Simulation summary

| crystal | space group | theory | volume [Å³ per atom] | expt. |
|---|---|---|---|---|
| MgGa2S4 (magnesium thiogallate) | P-3m1, trigonal | HSE06+D3 | 20 | MgGa2S4 (C2/c): volume = 20.81 Å³/atom (diffraction) |
| cubic perovskite strontium hafnium sulfide | - | DFT-r2SCAN | 24 | - |